Computed values

We ran MACE-MPA-0+D3(BJ) (machine-learned potential) on YSc3InN5 [R3m] and found that its elastic constant C44 is 116.0 GPa.
When ordered In0.5Ga0.5Sb [P3m1] is calculated with PET-OMat-S+D3(BJ) (machine-learned potential), the lowest optical phonon at the zone centre (negative if imaginary) is 21.28 cm⁻¹.
When ordered In0.5Al0.5N [P3m1] (pressurized to 15 GPa) is calculated with PBE+D3(BJ), the volume is 12 Å³ per atom.
We ran PET-OMAD-S (machine-learned potential) on Ga5AlP6 [Cm] (+0.75% [001]/[010] shear strain) and found that its energy relative to the unstrained cell is 0.193 meV/atom and its shear stress is 0.382 GPa.
When Sc4Ga3AlN8 [Pm] is calculated with PET-OMAD-S (machine-learned potential), the lowest optical phonon at the zone centre (negative if imaginary) is 112.9 cm⁻¹.
We ran Stillinger-Weber (force field) on Cd2Zn2Se3Te [Pmm2] and found that its volume is 27 Å³ per atom.
When HfWSiPd [Pmmm] (at 10 GPa) is calculated with DFT (PBE), the longest distance from W to its first shell of neighbours is 2.998 Å and the change in volume is -4.762 %.
Measurements on unstrained Y (P63/mmc) find a volume of 33.79 Å³/atom (diffraction). When hcp yttrium (-0.75% [11-20] uniaxial strain) is calculated with DFT (PBEsol), the volume is 31 Å³ per atom.
We ran DFT (PBE) on PdCo2Si6 [P-3m1] (-4.5% biaxial strain in the (10-10) plane) and found that its density of states within about 0.2 eV of the Fermi level is 0.246 states/eV per atom.
When 211 MAX phase Zr2AlC is calculated with MACE-MPA-0 (machine-learned potential), the energy of formation is -0.7 eV per atom.
We ran DFT (PBEsol) on Li2PbNb2O7 [I4/mmm] and found that its volume is 12 Å³ per atom.
As measured, Ta2O5 (phase not stated) has an electronic permittivity of 4.84 (from refractive index squared). We ran r2SCAN meta-GGA on Ta2O5 [Cmmm] (started as Cmmm) and found that its lowest optical phonon at the zone centre (negative if imaginary) is -35.16 cm⁻¹ and its mean electronic relative permittivity is 4.885.
As measured, unstrained PbSe (Fm-3m) has a = 6.15 Å (300 K). As measured, unstrained PbSe (clausthalite, Fm-3m) has a density of 8.2 g/cm³. We ran DFT (PBE) on rock-salt PbSe [Fm-3m] (-2% uniaxial strain along [111]) and found that its lattice constant a is 6.206 Å, its density is 7.958 g/cm³, its mean distance to the nearest neighbour is 3.103 Å, its shortest distance from Se to its first shell of neighbours is 3.103 Å, its longest distance from Se to its first shell of neighbours is 3.103 Å and its mean transverse strain is 0.685 %.
We ran DFT-LDA on InBN2 [P3m1] and found that its mean electron mass is 0.19 electron masses.
Measurements on Ga2O3 (C2/m) find a volume of 10.44 Å³/atom (273 K, diffraction). When Ga2O3 (gallium(III) oxide) [R3m] is calculated with DFT (PBE), the volume is 11 Å³ per atom.
We ran PET-OMat-S (machine-learned potential) on Cu3Au-type Pt3Ni (remark: not the ground state) and found that its volume is 15 Å³ per atom.
When MnCuCd2 [P4/mmm] ((001) in-plane biaxial strain of -1.2%) is calculated with DFT (PBE), the volume is 17 Å³ per atom.
We ran DFT (PBE) on CdZnSn2O6 [R3] and found that its mean electron mass is 0.16 electron masses.
When CoNiGeSi [Pmmm] is calculated with WC, the density of states within about 0.2 eV of the Fermi level is 0.581 states/eV per atom and the mean Fermi velocity is 4.632 10⁵ m/s.
Experiment gives Zr0.5Ti0.5O2 (alloy, Pbcn) at ambient pressure a band gap of 3.65 eV (diffuse reflectance at room temperature). We ran DFT (PBEsol) on ordered Zr0.5Ti0.5O2 [P-4m2] (pressurized to 6 GPa) and found that its calculated smallest direct gap is 2.447 eV.
When ordered Si2.75Ge0.25N4 [P1] (-1% [001] uniaxial strain) is calculated with PBE+D3(BJ), the calculated band gap is 4.5 eV.
When Pt2Sn [P63/mmc] (at 20 GPa) is calculated with WC, the calculated band gap is 0.0 eV.
Measurements on CsPbI3 (P4/mbm) find a = 8.827, c = 6.299 Å (β, tetragonal perovskite, high-temperature phase). We ran DFT (PBE) on CsPbI3 (cesium lead triiodide) [P4/mbm] and found that its lattice constant a is 8.838 Å, its lattice constant c is 6.510 Å, its density is 4.707 g/cm³, its mean distance to the nearest neighbour is 3.387 Å, its shortest distance from I to its first shell of neighbours is 3.229 Å and its longest distance from I to its first shell of neighbours is 3.255 Å.
We ran DFT (PBE) on GeTaCSn [Pmm2] and found that its density is 8.002 g/cm³, its mean distance to the nearest neighbour is 2.256 Å, its lattice constant a is 3.307 Å, its lattice constant b is 3.742 Å, its lattice constant c is 6.444 Å and its mean distance from the Ta site to its 2 nearest neighbours is 2.080 Å.
As measured, Mo3Ga (A15, Pm-3n) at ambient pressure has a band gap of 0 eV (a metal, no gap). We ran WC on A15 Mo3Ga (pressurized to 3 GPa) and found that its calculated band gap is 0.0 eV.
We ran DFT (PBEsol) on Sr3Zr3In2N2 [P-4m2] ((001) in-plane biaxial strain of +2.4%) and found that its density of states within about 0.2 eV of the Fermi level is 0.645 states/eV per atom, its energy relative to the unstrained cell is 11.80 meV/atom and its mean in-plane stress, positive in tension is 3.403 GPa.
We ran PET-MAD-S 1.6 (machine-learned potential) on Al3PAs2 [P3m1] ((0001) in-plane biaxial strain of +0.5%) and found that its energy relative to the unstrained cell is 0.553 meV/atom and its mean in-plane stress, positive in tension is 0.796 GPa.
As measured, unstrained InSe (R3m) has a band gap of 1.26 eV (300 K, Photoluminescence). When gamma-indium monoselenide (+2% [11-20] uniaxial strain) is calculated with PBEsol+D3 (remark: doubtful: the gap is so narrow that the bands may be crossed or inverted), the calculated band gap is 0.1 eV.
We ran SevenNet-0 (machine-learned potential) on LiNbO2S [Cc] ((001) in-plane biaxial strain of +2.25%) and found that its volume is 14 Å³ per atom.
We ran rev-vdW-DF2 on GaAlAsSb [P3m1] ((0001) in-plane biaxial strain of +2%) (remark: doubtful: the gap is so narrow that the bands may be inverted) and found that its hole mass (harmonic mean over directions) is 0.134 m_e.
When In2Ga3AlAs6 [Cm] is calculated with GLLB-SC, the calculated smallest direct gap is 0.756 eV.
When Ti3Ta2NbC6 [P3m1] (+2.4% biaxial strain in the (0001) plane, other dimensions held) is calculated with PET-MAD-S 1.6 (machine-learned potential), the energy relative to the unstrained cell is 21.73 meV/atom and the mean in-plane stress, positive in tension is 13.11 GPa.